First-principles data

HSE06 gives ZnSc2Se4 spinel a computed band-gap energy of 1.01 eV. In experiments on it, the band gap is 1.33 eV (powder, band-to-band photoluminescence peak).
r²SCAN gives Ta2Pd3Pt4 (C2/m) a computed band-gap energy of 0.00 eV.